DFT results

Within PBEsol, In2PAs [C2/m, #12] is found to have a shear modulus (VRH average) of 27.94 GPa, an E_Hill of 71.67 GPa, a ν (Hill average) of 0.283, a Vickers hardness predicted by an empirical model of 4.219 GPa and a vL (polycrystal) of 4.226 km s⁻¹.
AlB2-type TiB2 [P6/mmm, #191] was studied in LDA (remark: without LO-TO splitting), where its highest optical phonon frequency at Γ equals 911 cm-1.
Within PBEsol, Ba2SrAu [P4/mmm, #123] is found to have a D(E) averaged from about 0.2 eV below to about 0.2 eV above EF of 0.985 states/eV per atom, a ⟨vF⟩ of 3.197 10⁵ m/s, a shear modulus (VRH average) of 9.97 GPa, an E_Hill of 25.38 GPa, an elastic stiffness constant C11 of 41.48 GPa and an elastic stiffness constant C12 of 8.82 GPa.
Ba3BeN2O [P4/mmm, #123] was studied in r²SCAN, where its CBM effective mass equals 0.53 m0.
Ca2ScO3Cl [P4/nmm, #129] was studied in MACE-MPA-0 (machine-learned potential), where its lowest q = 0 optical phonon frequency ν_opt (minus sign if imaginary) equals -120.8 cm-1.
SrMgZrPt2 [I-4m2, #119] was studied in PBEsol, where its lowest q = 0 optical phonon frequency ν_opt (minus sign if imaginary) equals 92.64 cm-1.
ZrSi2 [Cmcm, #63] (ε_[100] = -3%, uniaxial) was studied in HSE06 (remark: without LO-TO splitting), where its highest optical phonon frequency at Γ equals 464 cm-1.
Ba4SeSH4 [Cmmm, #65] was studied in r²SCAN, where its ΔHf equals -1.29 eV per atom.
Measurements on unstrained PdSe2 (layered pentagonal, Pbca) find a band gap of 0.5 eV (optical transmission and reflection). PdSe2 [P-3m1, #164] (keeping the PdTe2 lattice) was studied in HSE06, where its calculated band-gap energy equals 0.00 eV.
Within HSE06, FrCsKLaI6 [F-43m, #216] is found to have a ΔHf of -1.77 eV per atom.
Nb6PtGa [Pm-3] was studied in PET-OMat-S (machine-learned potential), where its B0 equals 165 GPa.
Within r²SCAN, MnSiAl [P42/mmc, #131] is found to have a total magnetic moment per atom of 0.60 Bohr magnetons per atom.
Within mBEEF, CuO [Pnma, #62] is found to have a D(E) averaged from about 0.4 eV below to about 0.4 eV above EF of 0.564 states/eV per atom.
Sr4PbTe5 [I4/m, #87] was studied in MACE-MPA-0 (machine-learned potential), where its shear modulus (VRH average) equals 21.85 GPa, its E_Hill equals 54.45 GPa, its elastic stiffness constant C11 equals 76.60 GPa, its elastic stiffness constant C12 equals 18.94 GPa, its elastic stiffness constant C13 equals 12.04 GPa and its elastic stiffness constant C33 equals 82.49 GPa.
RuPd5 [P-62m] was studied in RPA@PBEsol (remark: doubtful: it includes the strain energy of another functional's geometry), where its ΔHf equals 0.11 eV per atom.
ScTeSe [Cm, #8] was studied in LDA, where its D(E) averaged from about 0.2 eV below to about 0.2 eV above EF equals 0.348 states/eV per atom.
Within HSE06, Hg4Te3Se [P-43m, #215] is found to have a calculated band-gap energy of 0.00 eV.
Within r²SCAN, Cr3N2 [R-3m] is found to have a D(E) averaged from about 0.2 eV below to about 0.2 eV above EF of 0.700 states/eV per atom.
CoV [Pm-3m, #221] was studied in vdW-DF2, where its volume per atom equals 12.8 Å³ per atom.
TiIr2Ga [Fm-3m, #225] (keeping the MnIr2Ga lattice) was studied in HSE06, where its calculated band-gap energy equals 0.00 eV.
HfAgZn4 [P4/mmm, #123] was studied in PBEsol (remark: without LO-TO splitting), where its highest optical phonon frequency at Γ equals 186 cm-1.
Within PBEsol, La3O4At [P4/mmm, #123] is found to have a shear modulus (VRH average) of 30.80 GPa, an E_Hill of 78.46 GPa, an elastic stiffness constant C11 of 148.6 GPa, an elastic stiffness constant C12 of 52.64 GPa and an elastic stiffness constant C13 of 26.87 GPa.
HfNiSi [P4/nmm] was studied in PBEsol (remark: without LO-TO splitting), where its highest optical phonon frequency at Γ equals 385 cm-1.
Within r²SCAN, Mg3Mn2FePt6 [Cmmm, #65] (remark: not the ground state) is found to have a ΔHf of -0.73 eV per atom.